We ran rev-vdW-DF2 on BaPbI in #166 (+2% uniaxial strain along [11-20]) and found that its computed band-gap energy is 0.00 eV.
We ran WC on Ba2InO3F in #129 and found that its computed band-gap energy is 2.25 eV. Experimentally, Ba2InO3F (P4/nmm) has a band gap of 4.28 eV (powder, diffuse reflectance).
When SbGaS3 in #161 is calculated with DFT (LDA), the enthalpy of formation is -0.45 eV atom⁻¹.
We ran DFT-r2SCAN on AcLaTl2Se2S2 in #10 and found that its computed band-gap energy is 2.26 eV.
We ran HSE06+BSE on SrZrSi2O7 in #5 and found that its binding energy of the first direct exciton is 1.441 eV, its optical gap (lowest bright exciton) is 5.289 eV and its n(589 nm) with excitonic effects is 1.895.
When In3Ga2As4Sb in R3m (-1% biaxial strain in the (0001) plane) is calculated with DFT-HSE06, the volume is 27.1 Å^3/atom.
When WMoGa in #107 (on the lattice of TaMoGa) is calculated with DFT (LDA), the density of states within about 0.2 eV of the Fermi energy is 0.836 states/eV per atom and the Fermi-surface average of v_F is 3.498 10⁵ m/s.
We ran DFT-HSE06 on Ac4N2Te3 in #12 and found that its enthalpy of formation is -1.71 eV atom⁻¹.
When Ba2P in #58 is calculated with WC, the enthalpy of formation is -0.84 eV atom⁻¹.
We ran WC on NaLiBe2Sb2 in #164 (+2.4% uniaxial strain along [11-20]) and found that its computed band-gap energy is 0.68 eV.
When AlSnTe3 in #162 is calculated with DFT-HSE06, the computed band-gap energy is 0.95 eV.
When LaMg3 in #194 is calculated with DFT-PBEsol, the ρ_ph(300 K) in the ab plane is 134.5 μΩ·cm, the phonon-limited electrical resistivity ρ_c at room temperature is 90.72 μΩ·cm, the electron-phonon coupling strength λ is 0.520 and the conduction-electron mean free path at room temperature is 2.334 nm.
We ran SOGGA on In5As4Sb in #119 and found that its volume is 29.1 Å^3/atom.
When Au3Ag2 in #12 (-1.2% biaxial strain in the (001) plane) is calculated with DFT (LDA), the computed band-gap energy is 0.00 eV.
When Ti2Pt2NiCuAl2 in #115 is calculated with SevenNet-l3i5 (machine-learned potential) (remark: doubtful: it relaxed to a cell whose proportions differ from the given one's by over 8%), the enthalpy of formation is -0.77 eV atom⁻¹.
We ran DFT (LDA) on SrCaTi2F10 in #5 and found that its maximum spin magnetic moment on a single atom is 0.800 μB.
We ran MACE-MPA-0 (machine-learned potential) on RhCu2Al3 in #65 and found that its minimum optical phonon frequency ω_min at the Γ point (imaginary modes negative) is 44.47 cm^-1.
We ran SCAN+rVV10 on NiSi2P3 in #44 (+2% uniaxial strain along [100]) and found that its density of states within about 0.2 eV of the Fermi energy is 0.251 states/eV per atom.
We ran PET-OMAD-S (machine-learned potential) on MgZr6Sn in P-6m2 and found that its bulk modulus K is 92 GPa.
When AgInC4N4 in P-43m (at 1.5 GPa) is calculated with DFT-HSE06, the computed band-gap energy is 5.65 eV.
When Nb2Ru in P-3m1 (at 6 GPa) is calculated with r2SCAN+D3(BJ), the density of states within about 0.2 eV of the Fermi energy is 0.430 states/eV per atom.
When Ge2SnS4 in #12 is calculated with DFT-PBEsol, the Debye temperature Θ_D from the average sound velocity is 220.8 K.
We ran MACE-MPA-0 (machine-learned potential) on MoRuNi2 in I-4m2 and found that its modulus of rigidity (Hill average) is 91.98 GPa, its Young's modulus (Voigt–Reuss–Hill average) is 244.9 GPa, its elastic stiffness constant C11 is 295.0 GPa, its elastic stiffness constant C12 is 219.1 GPa, its elastic stiffness constant C13 is 198.4 GPa and its elastic stiffness constant C33 is 363.8 GPa.
When Hg6S2SeTe3 in #156 is calculated with Stillinger-Weber (force field), the bulk modulus K is 49 GPa.